First-principles data

| Compound | Symmetry | measured | Theory | Result |
|---|---|---|---|---|
| Th₃PbO₈ | P4/nbm | - | DFT-HSE06 | calculated minimum vertical gap between the valence and conduction bands 3.75 eV; mass per unit volume 9.96 g/cm³; decomposition energy ΔEd (compound minus competing phases) 32 meV per atom |
| LiCl | F4̄3m | LiCl (Fm-3m): highest zone-centre phonon = 201 cm⁻¹ (film, far-infrared transmission) | DFT-HSE06 | frequency of the highest optical mode at Γ calculated with the HSE06 hybrid functional, neglecting LO–TO splitting 312 cm⁻¹; maximum IR mode intensity calculated with HSE06 534 km/mol per formula unit; ΣI_IR/V (all modes, HSE06) 12.97 km/mol per Å³; fraction of the total IR intensity in the strongest line (HSE06) 100 %; frequency ω of the mode with the highest IR intensity at the HSE06 level 312 cm⁻¹ |